Calculated properties

When Be (beryllium) (P6$_{3}$/mmc) (ε$_{biax}$ = +1.6% in the (0001) plane) is calculated with GGA-PBEsol (remark: without LO-TO splitting), the highest-frequency Γ mode without LO–TO splitting is 694 cm⁻¹.
We ran GGA-PBEsol on Ni$_{6}$CoPt (R$\bar{3}$m) and found that its density is 11.27 g/cc, its mean nearest-neighbor separation is 2.375 Å, its lattice constant a is 3.981 Å, its lattice parameter c is 19.52 Å and its ⟨d$_{NN}$⟩ (Pt site, 8-fold coordination) is 2.488 Å.
We ran GGA-PBE on TlIn$_{3}$SbBi$_{3}$ (Amm2) (ε$_{biax}$ = -1.5% in the (001) plane) and found that its average volume per atom is 31 A^3/atom.
We ran PBE+D3(BJ) on ReMoS$_{3}$Se (Pm) and found that its lattice constant a is 5.486 Å, its unit-cell parameter b is 3.135 Å, its lattice parameter c is 12.30 Å, its density is 7.181 g/cc, its mean nearest-neighbor separation is 2.408 Å and its β (conventional cell) is 90.55 deg.
When ZnNiPCl (I-4m2) is calculated with RPBE, the E$_{f}$ is -0.2 eV atom⁻¹.
When PtK$_{2}$C$_{2}$ (P$\bar{3}$m1) (ε$_{biax}$ = +3% in the (11$\bar{2}$0) plane) is calculated with PET-OMat-S (machine-learned potential), the min. optical phonon freq. at Γ (imag. as negative) is 45.58 cm⁻¹.
When AsB$_{3}$O$_{6}$ (C2) (+3% [001] uniaxial strain, lateral dimensions fixed) is calculated with HSE06@PBE, the theoretical minimum vertical band gap is 6.159 eV.
We ran PBE+SOC on an isolated sheet of CdCl$_{2}$ (cadmium dichloride) (+2% in-plane uniaxial strain perpendicular to the shortest lattice vector) and found that its theoretical minimum vertical band gap is 4.048 eV.
When hexagonal cadmium monosulfide ([11$\bar{2}$0]–[0001] shear strain: +2.25%) is calculated with PBE+D3(BJ), the hole effective mass m$_{h}$* harmonically averaged over directions is 0.336 mₑ, the elastic strain energy is 0.544 meV/atom and the shear component of the stress tensor is 0.301 GPa. When unstrained CdS (P63mc) is measured, the hole mass is 0.8 m_e (density-of-states).
We ran DFT-LDA on Zr$_{5}$C$_{2}$As$_{3}$ (R$\bar{3}$m) and found that its E$_{f}$ is -1.0 eV atom⁻¹.
When MgGeNAs (P3m1) is calculated with GGA-PBE, the theoretical VBM–CBM gap is 0.9 eV.
When K2ZnHgBr6 (P4/mmm) (at 4.5 GPa) is calculated with GGA-PBE, the density of states within about 0.2 eV of the Fermi energy is 0.050 states/eV per atom.
We ran MACE-MPA-0 (machine-learned potential) on MgCu$_{2}$SiO$_{4}$ (P$\bar{3}$m1) and found that its bulk modulus is 137 GPa.
We ran GGA-PBEsol on a sheet of GeInSbTe4 (on the lattice of GeBiSbTe4) (remark: doubtful) and found that its ionization potential is 5.3 eV.
When berlinite (AlPO4) (P3121) is calculated with GGA-PBEsol (remark: without LO-TO splitting), the highest-frequency Γ mode without LO–TO splitting is 1199 cm⁻¹.
When Zn$_{3}$Rb$_{2}$GeAs$_{4}$ (C222) (ε$_{biax}$ = +1% in the (001) plane) is calculated with GGA-PBEsol, the average volume per atom is 24 A^3/atom.
We ran MACE-MPA-0 (machine-learned potential) on Ge$_{3}$N$_{4}$ (trigermanium tetranitride) (I$\bar{4}$3d) and found that its VRH shear modulus G is 90.08 GPa, its modulus of elasticity (Hill average) is 231.7 GPa, its elastic stiffness constant C$_{11}$ is 253.2 GPa, its elastic stiffness constant C$_{12}$ is 144.0 GPa and its elastic stiffness constant C$_{44}$ is 126.0 GPa. Measurements on Ge3N4 (Fd-3m) find a shear modulus of 188 GPa (laser ultrasonics).
We ran GGA-PBEsol on InCuAg$_{2}$ (P4/mmm) (under an applied pressure of 16 GPa) and found that its lattice constant a is 3.845 Å, its lattice parameter c is 3.996 Å, its density is 11.07 g/cc, its mean nearest-neighbor separation is 2.719 Å and its ⟨d$_{NN}$⟩ (In site, 12-fold coordination) is 2.755 Å.
We ran GGA-PBE on 15R-ZnS (R3m) and found that its average volume per atom is 20 A^3/atom. When it is measured, the volume is 19.85 Å³/atom (15-layer polytype, diffraction).
We ran RPBE on a two-dimensional structure of HfTaS2Se2 and found that its theoretical VBM–CBM gap is 0.0 eV.
We ran PET-OMAD-S (machine-learned potential) on Ga$_{6}$AsSb$_{5}$ (Cm) and found that its average volume per atom is 27 A^3/atom.
When Al$_{4}$NPSb$_{2}$ (R3m) is calculated with PET-OMat-S (machine-learned potential), the min. optical phonon freq. at Γ (imag. as negative) is 41.38 cm⁻¹.
We ran LAK on ordered Sc$_{0.8}$Ga$_{0.2}$N (C2/m) (same cell size and shape as Sc$_{4}$InN$_{5}$) and found that its theoretical VBM–CBM gap is 1.1 eV.
We ran SevenNet-l3i5 (machine-learned potential) on WMoCuAl5 (P4/mmm) (-3% biaxial strain in the (110) plane) and found that its average volume per atom is 14 A^3/atom.
We ran r2SCAN meta-GGA on K$_{2}$Se$_{3}$ (dipotassium triselenide) (Cmc2$_{1}$) (ε$_{biax}$ = -3% in the (010) plane) and found that its average volume per atom is 30 A^3/atom. In experiments on unstrained K2Se3 (Cmc21), the volume is 30.89 Å³/atom (diffraction).
We ran PET-OMAD-S (machine-learned potential) on Al$_{2}$Cu$_{5}$Pt (R$\bar{3}$m) and found that its elastic stiffness constant C$_{11}$ is 247.7 GPa, its elastic stiffness constant C$_{12}$ is 122.6 GPa, its elastic stiffness constant C$_{13}$ is 87.59 GPa, its elastic stiffness constant C$_{33}$ is 288.7 GPa and its elastic stiffness constant C$_{44}$ is 29.75 GPa.
We ran PET-OMat-S (machine-learned potential) on WO$_{2}$Cl (P4/mmm) and found that its average volume per atom is 19 A^3/atom.
We ran GGA-PBE on AlInPSb (R3m) (remark: doubtful: it includes the strain energy of another functional's geometry) and found that its E$_{f}$ is -0.2 eV atom⁻¹.
We ran r2SCAN meta-GGA on MnVBi2 (P-3m1) and found that its density of states within about 0.2 eV of the Fermi energy is 0.563 states/eV per atom, its mean magnitude of the group velocity on the Fermi surface is 3.785 10⁵ m/s, its spin polarization around the Fermi energy is 71.99 % and its maximum local spin moment is 3.906 Bohr magnetons.
We ran DFT-LDA on InAl2NP2 (I-4m2) (remark: doubtful: the gap is so narrow that the bands may be inverted) and found that its effective mass of electrons is 0.08 mₑ.
When Fe$_{2}$Si (diiron silicide) (P6$_{3}$/mmc) is calculated with DFT-LDA, the density of states within about 0.2 eV of the Fermi energy is 1.329 states/eV per atom, the spin polarization around the Fermi energy is -28.57 % and the maximum local spin moment is 1.779 Bohr magnetons.
We ran PBE+D3(BJ) on Mo$_{3}$WS$_{4}$Se$_{4}$ (P3m1) (ε$_{biax}$ = -1% in the (0001) plane) and found that its hole effective mass m$_{h}$* harmonically averaged over directions is 1.014 mₑ, its elastic strain energy is 3.185 meV/atom and its average in-plane stress (σ$_{xx}$ + σ$_{yy}$)/2 (tensile > 0) is -2.643 GPa.